Computed values

Crystal; Symmetry; System; Theory; Remark; E_vac − EF [eV]; experiment
gallium (Ga); Cmce; (010)-oriented surface, film thickness 3.9 Å; PBE; -; 4.04; Ga (Cmce): work function 4.32 eV (polycrystal, photoelectric effect)
PdNiSi2; Pmn21; (100)-oriented surface, film thickness 6.8 Å; PBEsol; -; 4.71; -
NbV; Cmmm; (100) surface, 9.6 Å film; PBE; -; 3.60; -
molybdenum mononitride (MoN); P63/mmc; (11-20)-oriented surface, film thickness 5.7 Å; r2SCAN; -; 4.19; MoN (phase not stated): work function 5.33 eV (capacitor top electrode material)
VW3; Cmmm; (010)-oriented surface, film thickness 11.1 Å; r²SCAN+SOC; -; 4.89; -
L11 PtCu; R-3m; (11-20)-oriented surface, film thickness 8.2 Å; PBE; -; 4.93; -
L12 Fe3Pt; Pm-3m; (111) surface, 8.6 Å film; PBE; -; 4.82; -
palladium (Pd); Fm-3m; (111)-oriented surface, film thickness 15.9 Å; PBEsol; -; 5.36; work function 5.67 eV ((111) face, from a review of measurements)
AuIn2; P4/nmm; (100) surface, 7.1 Å film; PBE; -; 3.84; -
TaVO4; Cmmm; (100)-oriented surface, film thickness 6.6 Å; PBEsol; -; 4.46; -
TiGaSb; Fdd2; (100)-oriented surface, film thickness 6.6 Å; rev-vdW-DF2; -; 4.32; -
gallium antimonide (GaSb); -; (100) thin film, ≈11 Å thick, Sb → As substitution at the outermost Sb sites; vdW-DF-cx; -; 4.64; -
NiFe; P-6m2; (11-20)-oriented surface, film thickness 4.9 Å; PBE; -; 3.78; -
Au3AgIn; P3m1; (11-20)-oriented surface, film thickness 9.2 Å; PBE; -; 4.62; -
fcc iridium; Fm-3m; (001)-oriented surface, film thickness 15.3 Å; PBE; -; 5.57; work function 5.67 eV (fcc, single crystal, (001) face)
PtSeTe; P3m1; (11-20)-oriented surface, film thickness 7.8 Å; PBE; -; 5.02; -
Hf2Ti2CN3; R-3m; (11-20) surface, 4.7 Å film; r2SCAN; -; 3.35; -
titanium disulfide (TiS2); P-3m1; atomically thin sheet, N = 2 layers; PBE+D3(BJ); -; 5.80; -
AlB2-type magnesium diboride; -; (11-20)-oriented surface, film thickness 10.6 Å; vdW-DF-cx; -; 4.27; -
B20 nickel monosilicide; -; (001)-oriented surface, film thickness 8.9 Å; LDA; -; 4.96; NiSi (Pnma): work function 4.82 eV
bismuth (Bi); -; (11-20) thin film, ≈14 Å thick, Bi → Sn substitution at the outermost Bi sites; r2SCAN; -; 4.20; -
CoAgAl2; P4/mmm; (110)-oriented surface, film thickness 8.1 Å; r2SCAN; doubtful; 4.72; -
CoMn; R-3m; (10-10)-oriented surface, film thickness 5.6 Å; PBE; doubtful; 4.03; -
AgAl3; R-3m; (010)-oriented surface, film thickness 5.8 Å; PBEsol; -; 4.22; -